DFT results

Within r2SCAN+rVV10, a (010) slab of AcNbO4 in P2/c, No. 13 is found to have an ionization energy of 6.72 eV.
Within r2SCANh, BiRhHf15Ti7O48 in Cmm2 is found to have a formation enthalpy of -3.40 eV per atom.
Na8Mg9Al6SiP16 in Cm was studied in the study of doping limits (r2SCAN, against HSE06's band edges), where its n-type doping limit below the CBM equals 0.93 eV, its p-type Fermi level limit above E_v equals 0.78 eV and its minimum of the electron and hole doping limits equals 0.78 eV.
Sr6Mg20In3 in R-3m was studied in r2SCAN meta-GGA, where its density ρ equals 2.80 g/cc and its E_coh per atom equals 1.97 eV per atom.
Within r2SCAN meta-GGA, FePd3 in I4/mmm is found to have a formation enthalpy of -0.15 eV per atom. When FePd3 (Pm-3m) is measured, the formation enthalpy is -63.99 kJ/mol (high-temperature direct synthesis calorimetry).
Y4ThN5 in R-3m, No. 166 was studied in r2SCAN meta-GGA, where its atomic volume equals 15.2 Å³/atom.
Within r2SCAN meta-GGA, a (110) slab of ZnTi2O4F2 in C2, No. 5 is found to have a γ_surf of 0.64 J m-2.
Within r2SCAN meta-GGA, Y9Hf10N20 in P-3m1, No. 164 is found to have a density ρ of 9.23 g/cc, a formation energy ΔE_cp relative to the most competing phases of 55 meV/atom, an E_coh per atom of 6.96 eV per atom and a density of states at the Fermi energy of 0.17 per eV per atom.